Simulation summary

Crystal; Symmetry; Case; Theory; Remark; Electron affinity [eV]; experimental value
trigonal Al2InP2Sb (11-20) surface; P3m1, trigonal; 8.1 Å thick layer; DFT-HSE06; -; 3.9; -
Ge4SSe3; -; Te substituting for Se (site 1 of 2) in a sheet, 8.33% Te; DFT-PBEsol; -; 3.4; -
tetragonal PbB2Se4 (100) surface; I422, tetragonal; 3.7 Å thick layer; DFT-r2SCAN; -; 4.4; -
orthorhombic Bi2Sb2S3Se3; Pmc21, orthorhombic; two-dimensional crystal, N = 2 layers; r2SCAN+D3(BJ); doubtful; 4.4; -
orthorhombic GaIn4As2Sb3 (100) surface; Imm2, orthorhombic; 8.9 Å thick layer; DFT-HSE06; -; 3.7; -
CdSn3Te4; P4/mmm; (110) surface, 9.3 Å film; TASK; -; 3.7; -
trigonal AgYS2 (11-20) surface; P3m1, trigonal; 8.0 Å thick layer; r2SCAN+D3(BJ)-ATM; -; 2.8; -
orthorhombic Na3BrI2 (001) surface; Immm, orthorhombic; 13.3 Å thick layer; DFT-HSE06; -; 2.3; -
orthorhombic PbSbO2I (100) surface; Cmcm, orthorhombic; 11.5 Å thick layer; DFT-PBEsol; -; 4.7; -
hexagonal BiSF (11-20) surface; P63mc, hexagonal; 6.0 Å thick layer; DFT-PBEsol; -; 3.5; -
trigonal Cd3S2Te (11-20) surface; P3m1, trigonal; 4.3 Å thick layer; r2SCAN+rVV10; -; 3.5; -
monoclinic VZrS4 (010) surface; Pc, monoclinic; 6.0 Å thick layer; DFT-r2SCAN; -; 5.5; -
monoclinic Cd5SSeTe3 (010) surface; Cm, monoclinic; 8.9 Å thick layer; DFT-HSE06; -; 3.8; -
epsilon-indium(II) selenide; P-6m2, hexagonal; two-dimensional crystal, N = 3 layers; PBEsol+D3(BJ); -; 4.7; InSe (layered, R3m): electron affinity = 4.45 eV (few layers)
trigonal Sr2TeBr2 (11-20) surface; P-3m1, trigonal; 7.1 Å thick layer; DFT-HSE06; -; 2.0; -
monoclinic Ga6Te3SeS2; Cm, monoclinic; two-dimensional crystal, N = 2 layers; r2SCAN+D3(BJ); doubtful; 3.5; -
rhombohedral Al3Ga2As2Sb3 (11-20) surface; R3m, rhombohedral; 4.2 Å thick layer; DFT-r2SCAN; -; 3.7; -
alpha-Rb2Te; Pnma; (001) surface, 10.9 Å film; HSE12s+SOC; -; 1.3; Rb2Te (phase not stated): electron affinity = 0.5 eV
Al5P3As2; C2; (100) surface, 17.6 Å film; HISS; -; 4.5; -
tetragonal TaFr2OCl5 (100) surface; I4mm, tetragonal; 10.6 Å thick layer; DFT-HSE06; -; 3.6; -
orthorhombic RbCs2I3 (100) surface; Immm, orthorhombic; 10.6 Å thick layer; DFT-HSE06; -; 1.5; -
orthorhombic PtNaCsAs2 (100) surface; Cmcm, orthorhombic; 10.2 Å thick layer; AM05; -; 1.0; -
monoclinic BiCaS2Br (100) surface; C2/m, monoclinic; 13.2 Å thick layer; DFT-PBEsol; -; 4.2; -
CdHfF6; -; (001) film, about 8 Å thick, with Br for the outermost F; DFT-HSE06; -; 4.0; -
RbTl2F7; Cmmm; (100) surface, 13.8 Å film; N12; -; 6.3; -
zinc-blende beryllium monoxide (110) surface; -; 5.4 Å thick layer; HISS; -; 1.0; BeO (P63mc): electron affinity = 1.5 eV
monoclinic ReMoTaS6; Cm, monoclinic; two-dimensional crystal, 1L nanosheet; r2SCAN+D3(BJ); -; 4.5; -
AsP5; -; neutral phosphorus-on-arsenic antisite (PAs) in a sheet, 30-atom supercell; DFT-HSE06; doubtful; 3.9; -
GeAs2Te4; R-3m; sheet, 1 layer; DFT-r2SCAN; -; 4.2; -
monoclinic MnAgO2 (100) surface; C2/m, monoclinic; 10.7 Å thick layer; PBEsol+SOC; not the ground state; 4.5; -
ZrPt4S5Se5; Cm; sheet, 2 layers; DFT-PBEsol; doubtful; 5.0; -
HfPt3S8; C2/m; sheet, 2 layers; HISS; -; 4.9; -